First-principles data

With PBEsol, we obtain for Al2GaInSb2As2 in Pm, #6 a compression modulus of 57 GPa. With LDA, we obtain for the (100) surface of alpha-ThSi2-type LaSi2 in I41/amd (10.7 Å film) a density of states within about 0.2 eV of the Fermi energy of 0.535 states/eV per atom. Calculations on ScGa3O6 in R3 with MACE-MPA-0 (machine-learned potential) yield a polycrystalline transverse sound velocity of 3.582 km/s and a ΘD (elastic) of 538.0 K. With vdW-DF-cx, we obtain for a sheet of 2H-TaS2 in P6_3/mmc, #194 (4 ML) a density of states within about 0.2 eV of the Fermi energy of 0.755 states/eV per atom. With B3LYP, we obtain for a neutral vacancy on the Se sublattice (V_Se) in SnZrS3Se in P3m1, #156 (24-atom supercell) (remark: doubtful: the moment doesn't fit the electron count, so bands are partly filled on this k-mesh) a calculated largest gap near EF of 0.728 eV, a calculated HOMO-LUMO energy gap ΔEHL of 0.000 eV, a cell spin magnetic moment of 1.5 μ_B and a maximum site-projected spin moment of 0.187 μ_B. With PW91, we obtain for the (100) facet of alpha-CdSO4 in Pmn2_1, #31 (thickness t = 6.6 Å) an electron affinity (EA) of 4.80 eV. With vdW-DF2, we obtain for WMoN2 in P63/mmc a density of states within about 0.4 eV of the Fermi energy of 0.371 states/eV per atom. With PBEsol, we obtain for Ga2In4P3As3 in Cm, #8 a mean As–neighbor distance (4 nearest neighbors) of 2.575 Å. Calculations on the (11-20) facet of CoMn in P-6m2, #187 (thickness t = 7.3 Å) with PBEsol (remark: doubtful) yield a magnetic moment of 0.95 μB per atom. With MACE-MPA-0 (machine-learned potential), we obtain for the (0001) facet of SnFe3 in P6_3/mmc, #194 (thickness t = 8.5 Å) a surface formation energy of 1.37 J m⁻². Calculations on MgAg in R-3m with LDA yield a volume of 17.4 A^3/atom. Experiment gives MgAg (Pm-3m) a volume of 18.00 Å³/atom (diffraction). With LDA, we obtain for a neutral vacancy on the Al sublattice (V_Al) (site 3 of 5) in Al5InAs6 in P3m1, #156 (48-atom supercell, elemental reference states) a defect formation energy of 4.00 eV.